* SrAg3Si [P4/nmm, no. 129]: r2SCAN volume 21.7 Å³/atom
* Ni3Sn-type La3Al [P63/mmc, no. 194]: r2SCAN volume 30.9 Å³/atom
* CrB4 [Im-3m]: r2SCAN volume 9.4 Å³/atom; vs measured: CrB4 (Immm): volume = 7.45 Å³/atom (diffraction)
* CaBe2P2 [P-3m1]: LAK volume 16.1 Å³/atom
* Ra4Hf3O10 [I4/mmm, no. 139]: r2SCAN volume 16.1 Å³/atom
* Fe2CoB2 [P4/mbm]: r2SCAN volume 8.7 Å³/atom
* Nd2Al3Si [Pmm2, no. 25]: r2SCAN volume 22.9 Å³/atom
* BaCrS2 [P4/nmm, no. 129]: r2SCAN volume 24.4 Å³/atom